Task: estimate the r2SCAN meta-GGA result for Sn substituting for Au in Nb3Au2 (I4/mmm) (1 in 10).
Answer: N(E) within ~0.4 eV of E_F 0.571 states/eV per atom

Task: estimate the DFT-LDA result for Mg substituting for Se (site 1 of 2) in γ-GaSe (R3m) (1 in 14).
Answer: computed largest spacing between adjacent energy levels near the Fermi level 0.285 eV and computed HOMO-LUMO energy gap ΔE_HL 0.000 eV
In experiments on undoped GaSe (R3m), the band gap is 2.0 eV.

Task: estimate the HSE06 hybrid DFT result for a neutral vacancy on the Ca sublattice in Ca₃SiO₅ (No. 186) (supercell size: 36 atoms, reference: pure elements).
Answer: E_f 7.92 eV

Task: estimate the HSE06 hybrid DFT result for a (11-20)-oriented surface of MgCdHg₂Te₄ (No. 160) (6.9 Å thick layer).
Answer: E_vac − E_CBM 3.68 eV

Q: What does LDA (VWN) give for WRhNi₂ (No. 123)?
A: The N(E) within ~0.4 eV of E_F is 1.072 states/eV per atom.

Q: What does r2SCAN+D3(BJ)-ATM give for Nb replacing Ir in Sr₄IrO₆ (No. 167) (1-in-4 replacement)?
A: The net μ_spin per cell is 2 Bohr magnetons and the highest spin moment of any atom is 0.533 Bohr magnetons.

Q: What does HSE06 hybrid DFT give for a neutral Se vacancy (3-fold site) in Mn4CrSe8 (R-3m) (26-atom cell)?
A: The net μ_spin per cell is 38 Bohr magnetons and the highest spin moment of any atom is 4.359 Bohr magnetons.

Task: estimate the SCAN result for CuAgHgSiS₄ (No. 82) (remark: doubtful: it includes the strain energy of another functional's geometry).
Answer: excess enthalpy over a mechanical mixture of I-42m Ag₂HgSiS₄ and I-42m Cu₂HgSiS₄ 1.671 meV per atom